{"compound": "Mn₅Ge", "space_group": "P-62m, #189", "method": "HSE06", "electronic DOS in a window of about ±0.2 eV centered on the Fermi energy [states/eV per atom]": 0.444}
{"compound": "WMo₂Se₂Te₄", "space_group": "P-6m2, #187", "method": "r2SCAN+rVV10", "computed band-gap energy [eV]": 0.6}
{"compound": "Nb₄CoPt₃Ge₄", "space_group": "Pm, #6", "method": "MS-PBEl", "remark": "doubtful: it includes the strain energy of another functional's geometry", "formation energy [eV/atom]": -0.6}
{"compound": "Pt₅PbGe", "space_group": "P4/mmm, #123", "method": "PET-OMAD-S (machine-learned potential)", "formation energy [eV/atom]": -0.2}
{"compound": "Y₄IrTe₃", "space_group": "Cmmm, #65", "system": "Imma ordering", "method": "PET-OMAD-S (machine-learned potential)", "Θ_D (elastic) [K]": 228.0}
{"compound": "Ca₆Sc₂O", "space_group": "Fm-3m, #225", "method": "HSE06", "mean atomic volume [Å³/atom]": 31}
{"compound": "Co₃Al₂Se₆", "space_group": "R3, #146", "system": "120° spin structure", "method": "PBEsol", "average nearest-neighbour interatomic distance [Å]": 2.304}
{"compound": "LaNi2TaO6", "space_group": "R3", "method": "HSE06", "density ρ [g/cm3]": 7.473, "average nearest-neighbour interatomic distance [Å]": 2.021, "unit-cell edge length a [Å]": 5.352, "cell length c [Å]": 14.33, "average of the 6 shortest interatomic distances from the La site [Å]": 2.456}
{"compound": "Mg₃CdZn₃O₇", "space_group": "R3m, #160", "system": "biaxially strained by -2.4% in the (0001) plane", "method": "r2SCAN", "computed E_g^dir [eV]": 0.881}
{"compound": "Pt₅Cu", "space_group": "Cmmm, #65", "method": "HSE06", "remark": "doubtful: it includes the strain energy of another functional's geometry", "formation energy [eV/atom]": -0.1}
{"compound": "PtCo₂CuRuAl₅", "space_group": "Cm, #8", "system": "uniaxial strain ε = -1.5% along [010]", "method": "PBEsol", "computed band-gap energy [eV]": 0.0}
{"compound": "CsRbMgH4", "space_group": "Cmcm", "method": "PBEsol", "minimum optical phonon frequency ω_min at the Γ point (imaginary modes negative) [cm^-1]": 62.91}
{"compound": "HfZr₂Rh₃", "space_group": "Immm, #71", "method": "PBEsol", "mean atomic volume [Å³/atom]": 18}
{"compound": "AuCuSe", "space_group": "Cmcm, #63", "system": "in the unit cell of AuCuS", "method": "PBEsol", "computed band-gap energy [eV]": 0.0}
{"compound": "La₂Hf₂O₇", "space_group": "C2/m, #12", "method": "DD-r2SCANH", "computed band-gap energy [eV]": 6.7, "measured": "La2Hf2O7 (amorphous): optical gap 5.45 eV (film, indirect, annealed at 900 C, transmittance Tauc plot)"}
{"compound": "W₈SiC₃", "space_group": "R-3m, #166", "method": "r2SCAN", "mean atomic volume [Å³/atom]": 13}
{"compound": "C₁₀H₆N₂O₄", "space_group": "P-1, #2", "method": "rVV10", "mean atomic volume [Å³/atom]": 10, "measured": "volume 10.78 Å³/atom (diffraction)"}
{"compound": "cubic TiS₂", "space_group": "Fd-3m, #227", "system": "uniaxial strain ε = -1.6% along [001]", "method": "WC", "E_strain [meV per atom]": 0.849, "uniaxial tensile stress (negative in compression) [GPa]": -0.939}
{"compound": "Mg2YbWO6", "space_group": "R3", "method": "r2SCAN", "mean atomic volume [Å³/atom]": 11}
{"compound": "Zn₄NiMnGa₂", "space_group": "P4/mmm, #123", "method": "PBEsol", "remark": "not the ground state", "minimum optical phonon frequency ω_min at the Γ point (imaginary modes negative) [cm^-1]": -96.98}
{"compound": "TiNb₂Ru₄Al", "space_group": "R-3m, #166", "system": "R-3m-type order, 100% pairs of dissimilar atoms", "method": "r2SCAN+SOC", "electronic DOS in a window of about ±0.4 eV centered on the Fermi energy [states/eV per atom]": 0.525}
{"compound": "Hf₃B₂", "space_group": "P4/mbm, #127", "system": "in the unit cell of Ta₃B₂", "method": "r2SCAN", "single-crystal elastic constant C33 [GPa]": 397.0, "single-crystal elastic constant C44 [GPa]": 180.2, "ν_H": 0.280, "longitudinal acoustic velocity (polycrystalline average) [km/s]": 5.609, "polycrystalline shear wave velocity [km/s]": 3.099, "Θ_D (elastic) [K]": 442.2}
{"compound": "NbNi₇", "space_group": "P-6m2, #187", "method": "PBEsol", "mean atomic volume [Å³/atom]": 11}
{"compound": "AgSbF₄", "space_group": "P4/mmm, #123", "method": "RS-DDH", "computed E_g^dir [eV]": 4.892, "median optical excitation energy [eV]": 10.78}
{"compound": "Co₄Au", "space_group": "I4/m, #87", "system": "(001)-layered antiferromagnetic order", "method": "HSE06", "electronic DOS in a window of about ±0.4 eV centered on the Fermi energy [states/eV per atom]": 0.354, "maximum site-projected spin moment [Bohr magnetons]": 1.839}
{"compound": "orthorhombic BaCu₂Se₂", "system": "biaxially strained by +1.5% in the (001) plane", "method": "r2SCAN", "median optical excitation energy [eV]": 4.256, "E_strain [meV per atom]": 3.218, "avg. in-plane stress (+ = tension) [GPa]": 1.580}
{"compound": "Na₂BrI", "space_group": "R-3m, #166", "method": "MS0", "formation energy [eV/atom]": -1.6}
{"compound": "Pu2C3-type Y₂C₃", "method": "mBEEF", "mean atomic volume [Å³/atom]": 14}
{"compound": "CO2", "space_group": "R-3c", "system": "at 1 GPa", "method": "LDA", "electron effective mass m* [m0]": 2.10}
{"compound": "K₂HgSiSe₄", "space_group": "I-42m, #121", "system": "in the unit cell of K₂HgGeSe₄", "method": "PBEsol", "computed band-gap energy [eV]": 1.8}
{"compound": "PdPt₂", "space_group": "C2/m, #12", "method": "r2SCAN", "density ρ [g/cm3]": 18.11, "average nearest-neighbour interatomic distance [Å]": 2.767, "unit-cell edge length a [Å]": 8.784, "unit-cell parameter b [Å]": 3.938, "cell length c [Å]": 5.549, "lattice angle β of the conventional cell [degrees]": 108.4}
{"compound": "Pd₃Pt₂Ni₃", "space_group": "R3m, #160", "system": "spin polarization neglected", "method": "PBEsol", "electronic DOS in a window of about ±0.4 eV centered on the Fermi energy [states/eV per atom]": 1.970, "total energy relative to the FM-initialised calculation [meV per Ni atom]": 61.75}